ZnVO(SeO3)2 (P21/c): theory against experiment

Volume
- calculated, r2SCAN+U: 14.11 Å³/atom
- measured: 14.12 Å³/atom (293 K, diffraction)